{"formula": "CdZn4Se4S", "sg": "R3m", "xc": "HSE06", "formation enthalpy [eV atom⁻¹]": -0.86}
{"formula": "Ti6BN3(10-2) surface", "sg": "P2_1/m", "xc": "r2SCAN", "work function φ [eV]": 4.54}
{"formula": "magnesium tetraboride", "sg": "Pnma", "case": "temperature: 300, mass of: Mg, mass: 6.0", "xc": "Boltzmann equation in r²SCAN, with Mg's mass set to 6", "share of κ_lat due to interband phonon tunnelling at 300 K (r2SCAN, Boltzmann equation, mass substitution on one element) [%]": 2.45, "relative weight of four-phonon processes in the scattering of heat-conducting phonons at 300 K after changing the mass of one atomic species (r2SCAN Boltzmann transport) [%]": 9.1, "phonon mean free path at 50% cumulative lattice thermal conductivity at 300 K (BTE, r2SCAN, one element's mass changed) [nm]": 98.5, "κL along a at 300 K (BTE, r2SCAN, one element's mass modified) [W/mK]": 24.77, "κL along b at 300 K (r2SCAN, phonon BTE, modified mass for one element) [W/mK]": 37.00, "phonon thermal conductivity in the c direction at 300 K from the BTE with r2SCAN force constants and one element assigned a different mass [W/mK]": 26.22}
{"formula": "BaIn4Te7", "sg": "Pc", "xc": "r²SCAN+rVV10", "formation enthalpy [eV atom⁻¹]": -0.70}
{"formula": "Hf4ZnN2", "sg": "Cmcm", "xc": "r²SCAN+rVV10", "formation enthalpy [eV atom⁻¹]": -1.29}
{"formula": "chalcopyrite copper gallium sulfide", "xc": "r2SCAN", "formation enthalpy [eV atom⁻¹]": -0.71}
{"formula": "In2SbAs", "sg": "I-42d", "xc": "HSE06+D3", "cell volume per atom [Å3/atom]": 30.2}
{"formula": "LaGeSe3", "sg": "P2_1/c", "xc": "HSE06", "calculated band gap [eV]": 2.26}
{"formula": "RbAg2Sc3Te6", "sg": "C2/m", "xc": "r2SCAN", "formation enthalpy [eV atom⁻¹]": -1.13}
{"formula": "SrLaFeSnO6", "sg": "Pc", "xc": "r²SCAN+U", "crystallographic density Dx [g/cm³]": 6.45, "E_compound − E_competing phases [meV atom⁻¹]": 24}
{"formula": "CaPd4Au8", "sg": "I4/mmm", "xc": "r2SCAN", "bulk elastic modulus [GPa]": 127}
{"formula": "NaZn2GaTe4", "sg": "I-42m", "xc": "Boltzmann equation in r²SCAN", "coherence fraction κC/(κP + κC) at 300 K from r2SCAN BTE calculations [%]": 3.90, "ratio of κL in the most conductive direction to that in the least conductive at 300 K (Boltzmann transport, r²SCAN)": 1.15, "lattice thermal conductivity along the least conductive direction at 300 K (BTE, r2SCAN) [W/mK]": 1.90, "mean relative phonon linewidth at 300 K (BTE, r2SCAN) [%]": 1.76, "mean phonon thermal conductivity at 300 K calculated with the r2SCAN functional [W/mK]": 2.1}
{"formula": "YZrN2", "sg": "R-3m", "xc": "r2SCAN", "cell volume per atom [Å3/atom]": 13.2}
{"formula": "Mg5Te4S", "sg": "I-4m2", "xc": "r²SCAN's bands fitted to HSE06's (with spin-orbit coupling)", "HSE06 band gap of the underlying bands, including spin–orbit coupling [eV]": 2.78}
{"formula": "Mg2InTaO6", "sg": "R3", "xc": "r2SCAN", "net magnetization [μ_B/atom]": 0.00}
{"formula": "Cs2Ag2F5", "sg": "Imma", "xc": "r²SCAN+rVV10, with independent particles", "k_film(193 nm)": 0.29, "film RI at 193 nm": 1.66}
{"formula": "bixbyite indium oxide", "xc": "r²SCAN, of the electrons alone, at long wavelengths", "refractive index anisotropy (Δn)": 0.000, "n": 2.078, "experiment": "refractive index 2.043 (single crystal, at 800 nm)"}
{"formula": "Ba3ZnO4", "sg": "P2_1/m", "xc": "r2SCAN", "crystallographic density Dx [g/cm³]": 6.00, "E_compound − E_competing phases [meV atom⁻¹]": 53, "E_coh per atom [eV atom⁻¹]": 4.85}
{"formula": "Hf4CO", "sg": "R-3m", "xc": "r²SCAN+rVV10", "formation enthalpy [eV atom⁻¹]": -1.20}
{"formula": "Ho3CuGeS7", "sg": "P6_3", "xc": "r2SCAN", "formation enthalpy [eV atom⁻¹]": -1.67}
{"formula": "Sr3P4", "sg": "Fdd2", "xc": "r²SCAN+rVV10", "largest principal value of the r2SCAN BTE lattice thermal conductivity tensor at 300 K [W/mK]": 3.00}
{"formula": "CuInSeS", "sg": "Cc", "xc": "HSE06", "calculated minimum vertical gap between the valence and conduction bands [eV]": 1.01, "experiment": "CuInSeS (I-42d): band gap 1.25 eV (powder, diffuse reflectance)"}
{"formula": "Sc2SbS", "sg": "R-3m", "case": "spin-orbit: if heavy", "xc": "Ziman's formula (on r²SCAN's electron-phonon coupling, with PBEsol's spin-orbit correction)", "temperature coefficient of the phonon-limited resistivity at 300 K (r2SCAN, with any spin-orbit correction) [% per K]": 0.371}
{"formula": "PbLa2Se4", "sg": "I-42d", "case": "(112) surface", "xc": "r²SCAN+rVV10", "surface energy σ [J/m^2]": 0.67}